Ba-Rh-In compound Ba3Rh4In2 (space group C2/m)
functional: r2SCAN meta-GGA
interband ε2 (0.5 eV): 45
interband ε2 (0.75 eV): 34
interband ε2 (1 eV): 27
interband ε2 (1.25 eV): 21
interband ε2 (1.5 eV): 21
interband ε2 (2 eV): 15

Sr-La-Pt compound SrLaPt (space group P4/mmm)
functional: r2SCAN meta-GGA
field gradient Vzz (Sr): -10.5 ×10²¹ V/m²
field gradient's asymmetry (Sr): 0.00
quadrupole coupling size (Sr): 77.4 MHz
highest NQR line (Sr): 12.9 MHz
field gradient Vzz (La): 8.52 ×10²¹ V/m²
field gradient's asymmetry (La): 0.00

CrMoO4F (space group P4/nmm)
functional: r2SCAN+U
quadrupole coupling size (Mo): 4.82 MHz
highest NQR line (Mo): 1.45 MHz
field gradient Vzz (O): 4.77 ×10²¹ V/m²
field gradient's asymmetry (O): 0.25
quadrupole coupling size (O): 2.95 MHz
highest NQR line (O): 0.875 MHz

SrNi4Ge6 (strontium nickel germanide) (space group I-42m)
functional: r2SCAN meta-GGA
quadrupole coupling size (Ni): 5.97 MHz
highest NQR line (Ni): 3.21 MHz

C13H10I2N2O (space group C2/c)
functional: r2SCAN+rVV10
nearest neighbours (H–N): 1.02 Å
nearest neighbours (C–H): 1.08 Å
nearest neighbours (C–O): 1.24 Å
nearest neighbours (C–C): 1.39 Å
nearest neighbours (C–I): 2.10 Å

Nb-V-Mn compound Nb3VMn8 (space group P1)
functional: r2SCAN meta-GGA
states at the Fermi level: 0.81 per eV per atom

Ti-Co-Al compound Ti6Co7Al16 (space group Fm-3m)
functional: r2SCAN meta-GGA
states at the Fermi level: 0.62 per eV per atom

Sc5MgAs6 (scandium magnesium arsenide) (space group C2/m)
functional: r2SCAN meta-GGA
colour CIELAB (L*): 67
colour CIELAB (a*): 3
colour CIELAB (b*): -2
colour CIELAB (C*): 3

LiYW2O8 (lithium yttrium tungsten oxide) (space group P2/c)
functional: r2SCAN shifted to the HSE06 gap
refractive index at 589 nm (along b): 2.07
refractive index at 589 nm (nearly perpendicular to the bc plane): 2.11
refractive index at 589 nm (at 8° from c): 2.18

C6H10O2S (space group Pnma)
functional: r2SCAN+rVV10
volume: 8.8 Å³ per atom
measured: volume 9.68 Å³/atom (291 K, diffraction)

Ag3ReBr2Cl6 (space group C2/m)
functional: HSE06 hybrid DFT
theoretical band gap: 0.00 eV

K3(S2O7)(HSO4) (space group P21/c)
functional: r2SCAN meta-GGA
r2SCAN gap without the coupling: 6.14 eV

CsPr2Ag3Te5 (cesium praseodymium silver telluride) (space group Cmcm)
functional: r2SCAN+rVV10
electrons per atom (filled shells, Cs 5p): 6.0
band centre from the valence band top (filled shells, Cs 5p): -8.60 eV
electrons per atom (filled shells, Ag 4d): 9.9
band centre from the valence band top (filled shells, Ag 4d): -4.24 eV
electrons per atom (filled shells, Pr 5d): 2.0
electrons per atom (filled shells, Te 5s): 1.8

NaCuPaS3 (space group Cmcm)
functional: r2SCAN meta-GGA
nearest neighbours (Cu–S): 2.29 Å
nearest neighbours (Pa–S): 2.74 Å
nearest neighbours (Na–S): 2.97 Å

Nb-Mn-Co-Pt compound NbMnCoPt (space group Pmmm)
functional: r2SCAN meta-GGA
electrons per atom (filled shells, Nb 4d): 4.3
band centre from the Fermi level (filled shells, Nb 4d): -3.14 eV
electrons per atom (filled shells, Mn 3d): 5.7
band centre from the Fermi level (filled shells, Mn 3d): -2.61 eV
electrons per atom (filled shells, Co 3d): 7.9
band centre from the Fermi level (filled shells, Co 3d): -1.94 eV

CoSe (cobalt selenide) (space group Pmmn)
functional: r2SCAN+rVV10
resistivity times mean free path along worst axis: 79.1 ×10⁻¹⁶ Ω m²